Simulation summary

orthorhombic BiMgCa₂Sb (Cmc2₁) | r²SCAN+rVV10 | calcium phonon band centre: 149 cm-1 | magnesium phonon band centre: 220 cm-1 | bismuth phonon band centre: 69 cm-1 | antimony phonon band centre: 104 cm-1
Sr3Rh8B6 (Fmmm) | HSE06 + SOC | n_i(300 K): 1.6e+21 per cm³ | n_i(600 K): 1.6e+21 per cm³ | n_i(900 K): 1.8e+21 per cm³
rhombohedral AlScMgO₄ (R3m) | r2SCAN | ordinary refractive index: 1.882 | index of refraction for c-polarized light: 1.778 [experimental value: AlScMgO4 (R-3m): refractive index = 1.8148 (at 1690 nm, in the basal plane, Mueller-matrix ellipsometry); AlScMgO4 (YbFe2O4 type, R-3m): refractive index = 1.7573 (single crystal, at 900 nm, along c, variable angle spectroscopic ellipsometry)]
RbAg3Cd(CN)6 (P312) | r2SCAN (remark: signs depend on the cell's orientation) | linear EO (Pockels) coefficient r22: -0.41 pm/V | linear EO (Pockels) coefficient r41: 0.10 pm/V